DFT results

Calculations on FeNiZnPb [P4mm] (on the lattice of FeNiHgPb) with DFT-LDA yield a magnetic moment of 0.73 μB per atom.
With PET-MAD-S 1.6+D3(BJ) (machine-learned potential), we obtain for half-Heusler yttrium platinum bismuthide ([111] axis strained by +2%, remaining dimensions unchanged) a total energy per atom referenced to zero strain of 4.467 meV per atom and a tension-positive uniaxial stress of 2.821 GPa.
Calculations on barium manganese arsenide [I4/mmm, tetragonal] with DFT (PBEsol) (remark: not the ground state) yield a D(E) averaged from about 0.2 eV below to about 0.2 eV above E_F of 0.722 states/eV per atom, a spin polarization near E_F of -16.47 % and a largest on-site spin moment of 1.861 μB. Experiment gives BaMn2As2 (tetragonal ThCr2Si2-type, I4/mmm) an ordered moment of 3.88 μB (for Mn, 10 K, neutron powder diffraction).
With GW (G0W0@PBE), we obtain for Sb2SSeTe [R3m, rhombohedral] (+0.75% (0001) biaxial strain) a theoretical band gap E_g of 0.57 eV.
With revPBE, we obtain for Ca2MgPbGe2 [P-4m2, tetragonal] (remark: doubtful) a D(E) averaged from about 0.2 eV below to about 0.2 eV above E_F of 0.187 states/eV per atom.
With SCAN, we obtain for aluminum niobate [P-4m2, tetragonal] (remark: doubtful) a m_h* (harmonic average over directions) of 1.048 m_0.
With SCAN, we obtain for Li3In2 [R-3m, rhombohedral] a D(E) averaged from about 0.2 eV below to about 0.2 eV above E_F of 0.201 states/eV per atom.
Calculations on Li2TaNbO6 [R3, rhombohedral] with PET-OMAD-S (machine-learned potential) yield a mean atomic volume of 10.5 Å³/atom.
Calculations on calcium nitride bromide [R-3m, rhombohedral] (+2.25% (0001) biaxial strain) with DFT (PBEsol) yield a theoretical band gap E_g of 2.34 eV.
Calculations on Cd5Se4Te [Imm2, orthorhombic] with PET-OMAD-S (machine-learned potential) yield a min. optical phonon freq. at Γ (imag. as negative) of 29.93 1/cm.
With r2SCAN meta-GGA, we obtain for BaSnHf2O6 [Pmm2, orthorhombic] (+1.6% (001) biaxial strain) a mean atomic volume of 14.6 Å³/atom.
Calculations on LaBiAl2O6 [I-42m, tetragonal] (P = 1.5 GPa) with DFT (PBEsol) (remark: doubtful) yield a m_h* (harmonic average over directions) of 1.256 m_0.
With DFT (PBE), we obtain for Sn3TlN [Pm-3m, cubic] a heat of formation of 0.46 eV atom⁻¹.
Calculations on GeZr2O6 [C2, monoclinic] with MACE-MPA-0 (machine-learned potential) yield a min. optical phonon freq. at Γ (imag. as negative) of 71.11 1/cm.
Calculations on Li2In3Sn2Pb [Pmmm, orthorhombic] (+1.5% (001) biaxial strain) with PET-MAD-S 1.6 (machine-learned potential) yield a mean atomic volume of 24.6 Å³/atom.
With r2SCAN meta-GGA, we obtain for La2FeAlO6 [P4/mmm, tetragonal] (P = 10 GPa) a D(E) averaged from about 0.2 eV below to about 0.2 eV above E_F of 0.231 states/eV per atom and a spin polarization near E_F of -53.14 %.
Calculations on B2 CoTi [Pm-3m, cubic] with revPBE yield a magnetic moment of 0.44 μB per atom.
Calculations on HfTi2N3 [C2/m, monoclinic] (+3% (001) biaxial strain) with DFT (PBEsol) yield a longest Ti bond length in the first coordination shell of 2.327 Å and a lattice strain Δd/d_0 of the (001) planes of -1.857 %.
Calculations on Cd4HgSe5 [I-4m2, tetragonal] (ε_biax = +3% in the (100) plane, all other strains zero) with r2SCAN meta-GGA yield an average distance from each atom to its closest neighbor of 2.708 Å, a minimum first-shell distance around Cd of 2.702 Å and a longest Cd bond length in the first coordination shell of 2.722 Å.
Calculations on ScNb3 [P2/m, monoclinic] with DFT (PBE) yield a D(E) averaged from about 0.2 eV below to about 0.2 eV above E_F of 1.322 states/eV per atom.
Calculations on CuAlCl4 [P2/m] (+2.4% uniaxial strain along [100], other dimensions held) with PBE+D3(BJ) yield an average distance from each atom to its closest neighbor of 2.349 Å, a minimum first-shell distance around Cu of 2.459 Å and a longest Cu bond length in the first coordination shell of 2.632 Å.
With PET-MAD-S 1.6 (machine-learned potential), we obtain for YPb2 [P6/mmm, hexagonal] a bulk modulus B of 56 GPa.
Calculations on Sn2W2S7Se [P3m1, trigonal] with rVV10 yield a theoretical band gap E_g of 0.00 eV.
Calculations on MnPtGa [F-43m, cubic] with r2SCAN meta-GGA (remark: not the ground state) yield a theoretical band gap E_g of 0.00 eV.